DFT results

Calculations on chalcopyrite CdGeAs$_2$ with r2SCAN yield a longitudinal sound speed c$_l$ of 4.32 km s⁻¹, a transverse acoustic velocity of 2.38 km s⁻¹ and a T$_D$ of 266 K. As measured, it has a longitudinal speed of sound of 3.78 km/s and a Debye temperature of 241 K (calorimetric, specific heat).
With r2SCAN+D3, we obtain for skutterudite IrAs$_3$ a calculated lowest direct bandgap of 0.46 eV.
Calculations on BiMnO3 (C2/c) with PBE+U (remark: of the electrons alone, at long wavelengths) yield a n of 3.16 and a n$_{max}$ − n$_{min}$ of 0.269.
Calculations on Cu2O(SO4) (C2/m) with BLYP yield a unit cell dimension a of 9.649 Å, a unit-cell edge length b of 6.548 Å, a unit-cell parameter c of 8.082 Å and a ∠(a, c) of 124.59 deg. In the lab, it shows a = 9.355, b = 6.312, c = 7.628 Å (monoclinic dolerophanite, C2/m setting, x-ray diffraction, on the paper's own axes).
With vdW-DF2, we obtain for Cr$_2$MgO$_4$ (No. 227) (remark: in its own antiferromagnetic order) a total magnetic moment per atom of 0.00 μB per atom.
With vdW-DF2, we obtain for cubic InAgCs$_2$Cl$_6$ a volume per atom of 31.6 Å³ per atom. Experiment gives InAgCs2Cl6 (Fm-3m) a volume of 28.68 Å³/atom (213 K, diffraction).
Calculations on brucite MgO$_2$H$_2$ with r2SCAN yield a volume per atom of 8.0 Å³ per atom. In the lab, MgO2H2 (P-3m1) shows a volume of 8.15 Å³/atom (diffraction).
With optB88-vdW, we obtain for Mn$_2$BaSb$_2$ (No. 139) a unit cell dimension a of 4.355 Å and a unit-cell parameter c of 14.136 Å. Measurements on it find a = 4.397, c = 14.33 Å (tetragonal ThCr2Si2-type, single crystal, 300 K, single-crystal XRD).
Calculations on CsCl-type TlCl (geometry optimized at the r²SCAN+rVV10 level) with PBE0 yield a calculated energy band gap of 3.37 eV. Measurements on it find a band gap of 3.2 eV (cubic).
With HSE06+D3, we obtain for cubic PbCsCl$_3$ an aggregate shear modulus of 10.8 GPa, a tensile modulus (isotropic) of 28.3 GPa, an orientation-averaged Poisson's ratio of 0.314, a single-crystal elastic constant C11 of 60.1 GPa, a single-crystal elastic constant C12 of 8.0 GPa and a single-crystal elastic constant C13 of 8.0 GPa. Measurements on it find a shear modulus of 5.67 GPa (cubic perovskite, single crystal, 323 K, isotropic Hill average from single-crystal elastic constants, ultrasonic pulse) and a Poisson's ratio of 0.373 (cubic perovskite, 323 K, Hill average of single-crystal constants, pulse ultrasonic elastic constants).
With revTPSS, we obtain for gahnite (Al$_2$ZnO$_4$) (remark: without LO-TO splitting) a highest phonon wavenumber at q = 0 (without LO–TO splitting) of 755 1/cm. Experiment gives it a highest zone-centre phonon of 758 cm⁻¹ (single crystal, Raman).
Calculations on ZnNa$_2$Ge$_2$S$_6$ (No. 9) with r2SCAN yield a volume per atom of 23.3 Å³ per atom. Experimentally, it has a volume of 22.68 Å³/atom (293 K, diffraction).
With HSE06, we obtain for zinc-blende AlSb a ΔH$_f$ of -0.29 eV atom⁻¹. In the lab, it shows a formation enthalpy of -50.2 kJ/mol, or -0.26 eV/atom (cubic, 298 K).
With r2SCANh, we obtain for CdEuGeS$_4$ (No. 40) (at the r2SCAN geometry) a calculated energy band gap of 1.37 eV. In the lab, it shows a band gap of 2.5 eV.
Calculations on B2 AlCo with revPBE yield an incompressibility of 173 GPa. When AlCo (Pm-3m) is measured, the bulk modulus is 162 GPa.
Calculations on Ti$_2$Na$_2$Sb$_2$O (No. 139) with optB88-vdW yield a ΔH$_f$ of -1.19 eV atom⁻¹.
With DD-r2SCANH with spin-orbit coupling, we obtain for PbTlI$_3$ (No. 63) (geometry optimized at the r²SCAN+rVV10 level) a calculated energy band gap of 2.41 eV. When it is measured, the band gap is 2.23 eV (powder, 295 K, diffuse reflectance).
With revPBE, we obtain for K$_4$Si$_{23}$ (No. 223) a unit cell dimension a of 10.403 Å. As measured, K4Si23 (Pm-3n) has a = 10.275 Å (clathrate I).
With AM05, we obtain for Cu3Au-type Rh$_3$Hf a longitudinal sound speed c$_l$ of 5.54 km s⁻¹, a transverse acoustic velocity of 3.07 km s⁻¹ and a T$_D$ of 412 K. As measured, it has a Debye temperature of 400 K (Cu3Au type, calorimetric, annealed 3 h at 1700 °C, low-temperature specific heat).
Calculations on Ta4AlC3 (P63/mmc) with HSE06 (remark: without LO-TO splitting) yield a highest phonon wavenumber at q = 0 (without LO–TO splitting) of 732 1/cm. When it is measured, the highest zone-centre phonon is 685 cm⁻¹ (α, highest Raman-active mode, E1g, Raman spectroscopy).
With PBE0, we obtain for Al$_5$Y$_3$O$_{12}$ garnet a NAC-corrected ω$_{max}$ at Γ of 871 1/cm.
Calculations on Ni2TiAl (Fm-3m) with HSE06 yield a local spin moment on Ni of 0.21 μB.
With RPBE, we obtain for rhombohedral Ni$_3$S$_2$ a ΔH$_f$ of -0.29 eV atom⁻¹. When Ni3S2 (R32) is measured, the formation enthalpy is -51.6 kcal/mol (298 K).
With PBE, we obtain for rock-salt CeN a local spin moment on Ce of 0.30 μB.
With r2SCAN+rVV10, we obtain for SrHI$_3$O$_9$ (No. 14) a unit cell dimension a of 7.016 Å, a unit-cell edge length b of 15.834 Å, a unit-cell parameter c of 7.293 Å and a ∠(a, c) of 93.64 deg.
Calculations on Ti$_2$Na$_2$As$_2$O (No. 139) with LAK yield a unit cell dimension a of 4.101 Å and a unit-cell parameter c of 15.182 Å. Experiment gives it a = 4.07, c = 15.288 Å.
Calculations on hcp Ru (No. 194) with PBE yield an incompressibility of 314 GPa. As measured, Ru (P63/mmc) has a bulk modulus of 320.8 GPa (hcp).
With PBE0, we obtain for Be$_4$Si$_2$O$_9$H$_2$ (No. 36) a calculated lowest direct bandgap of 8.65 eV.
Calculations on double perovskite NbAlSr$_2$O$_6$ with HSE06+D3 yield a volume per atom of 11.4 Å³ per atom.
With r2SCAN0, Reuss's bound, as under hydrostatic pressure, we obtain for galenobismutite (Bi$_2$PbS$_4$) (remark: it relaxed far from the starting structure) an incompressibility of 23 GPa. Experiment gives Bi2PbS4 (Pnma) a bulk modulus of 51 GPa (galenobismutite, single crystal, third-order Birch-Murnaghan fit to 20.9 GPa, X-ray diffraction under pressure).
With r2SCAN, we obtain for cubic SrF2 (Fm-3m) (remark: without LO-TO splitting) a highest phonon wavenumber at q = 0 (without LO–TO splitting) of 288 1/cm. In experiments on it, the highest zone-centre phonon is 383 cm⁻¹ (fluorite, 300 K).
With B3LYP, we obtain for hexagonal InSc$_3$ a ΔH$_f$ of -0.33 eV atom⁻¹.